Computed values

Crystal; Symmetry; System; experiment; Theory; Remark; Result
Al2GeMg3O8; Cm; neutral antisite Al on the Mg sublattice (site 3 of 3), pure-element reservoirs, 28-atom supercell; -; hybrid DFT (HSE06); doubtful: it includes the strain energy of another functional's geometry; ΔEf 1.1 eV
I5In4Tl; C2/m; substitutional Cd on the In site (site 2 of 2), on 1 of 12 sublattice sites; -; hybrid DFT (HSE06); -; "theoretical HOMO-LUMO gap 0.777 eV; total spin moment per cell 1 μ_B; largest local magnetic moment (spin contribution) 0.321 μ_B"
Cu2PdSn2; P-6m2; -; -; PET-OMat-S (machine-learned potential); -; volume per atom 19 Å3/atom
AgBS2; -; (100) film, ~13 Å thick, indexed on the ordered crystal's axes, outermost S replaced by Te; -; DFT (LDA); -; E_vac − E_CBM 4.2 eV
AgCa2Cu2(1 0 0) surface; C2/c; 14.2 Å thick; -; MACE-MPA-0 (machine-learned potential); -; surface energy γ 0.7 J/m^2
Pt3S2Se8Sn2; P3m1; substitutional Te on the S site (next to 3 Pt), on 1 of 6 sublattice sites; -; HSE06+D3(BJ); -; substitutional energy 0.1 eV
CaGe2Rh2; I4/mmm; substitutional Na on the Ca site, on 1 of 5 sublattice sites; -; vdW-DF2; -; density of states within about 0.4 eV of the Fermi energy 0.409 states/eV per atom
digallium pentatelluride; I4/m; substitutional Lu on the Te site (4-fold site), on 1 of 20 sublattice sites; Ga2Te5 (I4/m): smallest direct gap = 1.36 eV (film, optical absorption corrected for scattering); hybrid DFT (HSE06); -; "theoretical maximum gap around the Fermi energy 1.244 eV; theoretical HOMO-LUMO gap 0.000 eV"
P2Rh2SSe; P21; -; -; DFT (r2SCAN); doubtful; orientationally averaged effective hole mass (harmonic average) 0.410 mₑ
In2Sn; C2/m; (001) surface, 19.5 Å film; -; BEEF-vdW; doubtful: it includes the strain energy of another functional's geometry; surface energy γ 0.4 J/m^2
La3ZnO; Imma; neutral La-on-Zn antisite, 30-atom cell; -; optPBE-vdW; -; density of states within about 0.4 eV of the Fermi energy 0.845 states/eV per atom
Cu2RhTi; I4/mmm; -; -; PBEsol+DMFT; -; "highest long-lived on-site d-electron moment in the paramagnetic (PM) phase 0.090 μ_B; highest instantaneous on-site magnetic moment of the d electrons 1.604 μ_B; m*/m_band 1.095"